First-principles data

Compound, Space group, Case, Functional, Remark, Volume [Å³ per atom], experiment
Ba2PtFeZn6, Fm-3m, at 2 GPa, PET-MAD-S 1.6 (machine-learned potential), -, 21.3, -
hollandite-type manganese(IV) oxide, -, -, DFT (r2SCAN), not the ground state, 11.3, volume = 11.43 Å³/atom (diffraction)